Computed values

PaI2Br2 (Pbam)
functional: r²SCAN+rVV10 shifted to the HSE06 gap
calculated excess of the optical onset over the energy gap: 0.14 eV
energy at which direct absorption first reaches 10 per micrometre: 2.38 eV
direct absorption coefficient at 589 nm: 0.00 per μm
ideal solar cell efficiency η (thickness L = 0.5 μm, direct absorption): 12.7 %

InZn2Sc (Ama2)
functional: r²SCAN
N(EF): 0.36 per eV per atom

Pu2PaF12 (C2/m)
functional: r²SCAN+U
cell volume per atom: 15.4 Å³ per atom

SnAu14Ni (Amm2)
functional: r²SCAN
average Ni Bader charge: 0.27 e
average Au Bader charge: -0.08 e
average Sn Bader charge: 0.86 e

Ru2SrGe2 (I4/mmm)
functional: r²SCAN
PDOS(EF) of strontium 4d orbitals per eV per atom of Sr: 0.24
PDOS(EF) of ruthenium 4d orbitals per eV per atom of Ru: 0.50
PDOS(EF) of germanium 4s orbitals per eV per atom of Ge: 0.033
PDOS(EF) of germanium 4p orbitals per eV per atom of Ge: 0.20

Au2LaO4 (C2/c)
functional: r²SCAN
electron effective mass along b: 5.8 mₑ
electron effective mass at 3° from the c axis: 6.5 mₑ
me* (3° from a*): 7.1 mₑ

Pd2La5O12 (C2/m)
functional: r²SCAN
elastic constant C44: 43.3 GPa
elastic constant C55: 50.9 GPa
elastic constant C66: 50.9 GPa
elastic constant C15: 16.2 GPa
elastic constant C25: 0.7 GPa
elastic constant C35: 2.3 GPa

filled skutterudite Fe4CaAs12
functional: r²SCAN
N(EF): 0.34 per eV per atom

Mg30CdZnO32 (P4/mmm)
functional: r²SCAN
average Bader volume per Mg atom: 4.5 Å³
average Bader volume per Cd atom: 12.3 Å³
average Bader volume per Zn atom: 8.4 Å³
average Bader volume per O atom: 14.0 Å³

AlGaSc2C (P4/mmm)
functional: r²SCAN
EFG Vzz (Sc): -8.70 ×10²¹ V/m²
quadrupole asymmetry parameter for scandium: 0.10
magnitude of the Sc quadrupole coupling constant: 46.3 MHz
highest-frequency Sc NQR line: 9.91 MHz
EFG Vzz (Ga): -2.59 ×10²¹ V/m²
quadrupole asymmetry parameter for gallium: 0.00

PbPtBaH2 (P63/mmc)
functional: r²SCAN
calculated fundamental gap including spin–orbit effects: 0.00 eV

GaFeY (C2/m)
functional: r²SCAN
ρλ along the worst axis: 26.5 ×10⁻¹⁶ Ω m²
charge-current spin polarization Pj: 35 %

Sc2NiPt3Si4 (P-4m2)
functional: r²SCAN
N(EF): 0.46 per eV per atom

NaYS2 (sodium yttrium sulfide) (R-3m)
functional: r²SCAN
valence-band hole effective mass within the ab plane: 0.92 mₑ
effective mass of holes in the c direction: 2.1 mₑ

Ag(C4H4N2)(NO2) (C2/c)
functional: r²SCAN+rVV10 shifted to the HSE06 gap
energy at which direct absorption first reaches 1 per micrometre: 2.95 eV
calculated excess of the optical onset over the energy gap: 0.06 eV
energy at which direct absorption first reaches 10 per micrometre: 4.84 eV
direct absorption coefficient at 589 nm: 0.00 per μm
ideal solar cell efficiency η (thickness L = 0.5 μm, direct absorption): 4.7 %

Na2Mn(SO4)2·4H2O (P21/c)
functional: r²SCAN+U
cell volume per atom: 10.1 Å³ per atom
experiment: volume 10.22 Å³/atom (293 K, diffraction)

Sr8Cu3In4N5 (Immm)
functional: r²SCAN
unscreened Drude plasma frequency ħω_p: 2.40 eV
unscreened plasma energy (minimum over polarisation directions): 0.48 eV
lowest plasmon energy: 1.04 eV
energy width of the transparent range above the plasmon: 0.00 eV
solar absorptivity of the opaque material: 57 %
visible light transmittance of a 10 nm film: 32 %

KCmGeS4 (P21)
functional: r²SCAN+rVV10
average K Bader charge: 0.85 e
mean net Bader charge per curium atom: 1.89 e
average Ge Bader charge: 1.40 e
average S Bader charge: -1.03 e

AlGa3Ir4Y2 (P-4m2)
functional: r²SCAN
N(EF) including spin-orbit coupling: 0.43 per eV per atom

K2U2HfS6 (C2/m)
functional: r²SCAN+rVV10
magnitude of the Hf quadrupole coupling constant: 225 MHz
highest-frequency Hf NQR line: 45.5 MHz

Au2PdCa5 (Pbam)
functional: r²SCAN
EFG Vzz (Pd): -7.25 ×10²¹ V/m²
quadrupole asymmetry parameter for palladium: 0.51
magnitude of the Pd quadrupole coupling constant: 116 MHz
highest-frequency Pd NQR line: 33.2 MHz

Tl2FePd3S6 (P-3m1)
functional: r²SCAN
net magnetic moment μ: 0.00 Bohr magnetons per atom

Gd5As2O10Br (C2/m)
functional: r²SCAN
average Bader volume per Gd atom: 14.9 Å³
average Bader volume per As atom: 14.1 Å³
average Bader volume per O atom: 13.9 Å³
average Bader volume per Br atom: 30.6 Å³

MgPd2In (Cmcm)
functional: r²SCAN
rigidity modulus: 36.4 GPa
Young modulus: 99.2 GPa
ν: 0.36
density: 8.80 g/cm3
inverse volume compressibility: 120 GPa
universal elastic anisotropy index: 3.6

Mg2Au3 (I4/mmm)
functional: r²SCAN
5d orbital population per Au atom (occupied states): 9.8
DOS-weighted average of E − EF over occupied Au 5d states: -4.80 eV

Sn2Pt2VY (Pmn21)
functional: r²SCAN+SOC
magnitude of the valence-band spin splitting: 0.00 meV
spin-splitting parameter α of the valence band: 0.05 eV Å
CB spin splitting: 9 meV
spin-splitting coefficient αCB: 0.26 eV Å

Zn2CaTeO6 (R3)
functional: r²SCAN
electron density-of-states effective mass: 0.34 mₑ
effective density of states for electrons at T = 300 K: 5e+18 per cm³
energy separation to the next conduction band: 3.57 eV
valence-band hole effective mass: 7.1 mₑ
DOS effective mass m*_DOS (holes): 9.1 mₑ
effective density of states in the valence band at 300 K: 6.9e+20 per cm³

Pd2MgCa2 (P4/mbm)
functional: r²SCAN
N(EF): 0.40 per eV per atom

Ni2ZrMg (P4/mmm)
functional: r²SCAN
PDOS(EF) of zirconium 4d orbitals per eV per atom of Zr: 0.75
PDOS(EF) of nickel 3d orbitals per eV per atom of Ni: 0.53

Na2MnO2 (C2/c)
functional: r²SCAN+U
elastic constant C44: 30.6 GPa
elastic constant C55: 24.9 GPa
elastic constant C66: 44.1 GPa
elastic constant C15: 4.7 GPa
elastic constant C25: -2.7 GPa
elastic constant C35: 7.5 GPa

A15 Nb3Pt (Pm-3n)
functional: r²SCAN
imaginary part of the dielectric constant due to interband transitions at 3 eV: 19
imaginary part of the dielectric constant due to interband transitions at 5 eV: 12

CdAuLa (P-62m)
functional: r²SCAN
optical absorption per unit volume of a small spherical particle in water between 400 and 700 nm: 23 μm²/μm³
optical absorption per unit volume of a small spherical particle in water between 700 and 1350 nm: 5.5 μm²/μm³